Calculated properties

Tersoff (force field) gives 21R-silicon carbide in R3m (+0.8% (0001) biaxial strain) an energy relative to the unstrained cell of 2.418 meV/atom and a mean in-plane stress, positive in tension of 4.604 GPa. PBEsol+D3(BJ) gives 2H delafossite copper aluminum oxide (+1.2% (0001) biaxial strain) a static permittivity of 9.6. When unstrained CuAlO2 (R-3m) is measured, the static permittivity is 9.3 (single crystal, in the basal plane, infrared reflectance and fringe fit). PBEsol gives YGa2AlN4 in P-42m a lowest optical phonon at the zone centre (negative if imaginary) of 165.4 cm⁻¹. PBEsol predicts that Cr$_2$SeTe in P$\bar{6}$m2 has a volume of 19.1 Å³ per atom. LDA gives Al$_2$InGaO$_6$ in P$\bar{3}$m1 (+1.5% axial strain in the [0001] direction) a volume of 10.1 Å³ per atom. PET-OMAD-S (machine-learned potential) predicts that Al3P2As in I-4m2 has a lowest optical phonon at the zone centre (negative if imaginary) of 98.16 cm⁻¹. PBEsol gives CoCuRh4O8 in F-43m, #216 (remark: doubtful) a density of states within about 0.4 eV of the Fermi level of 0.436 states/eV per atom and a spin polarisation near the Fermi level of -26.25 %. PET-OMAD-S (machine-learned potential) gives MgZn$_5$As$_4$ in P$\bar{4}$2m (remark: without LO-TO splitting) a top optical phonon of 285 cm⁻¹. AM05 gives Sr$_2$RuBiO$_6$ in Fm$\bar{3}$m (remark: not the ground state) a net moment of 0.30 μB per atom. PBE+D3 gives zinc-blende ZnSe in F-43m a bulk modulus of 64 GPa. When it is measured, the bulk modulus is 62.5 GPa. PW91 predicts that a nanosheet of SnZnSSe (uniaxially strained in-plane by -2%, normal to a shortest lattice vector) (remark: doubtful) has an electron affinity of 4.66 eV. r2SCAN+D4 gives InGaP$_2$ in R3m a computed smallest direct gap of 1.020 eV. When InGaP2 (alloy, F-43m) is measured, the band gap is 1.9 eV (295 K). PBE+D3 predicts that demicheleite-(Cl) (bismuth sulfochloride) in Pnma has a mean electron mass of 0.45 electron masses. LAK predicts that thallium indium disulfide-III (+2% (11$\bar{2}$0) biaxial strain) has a computed band gap of 0.92 eV. As measured, unstrained TlInS2 (C2/c) has a band gap of 2.2 eV (indirect). PBEsol predicts that ZrTiN$_2$ in R$\bar{3}$m (-1.6% (0001) biaxial strain) has a volume of 10.4 Å³ per atom. r²SCAN gives ZnSc$_2$PbO$_6$ in P$\bar{6}$m2 a volume of 12.6 Å³ per atom.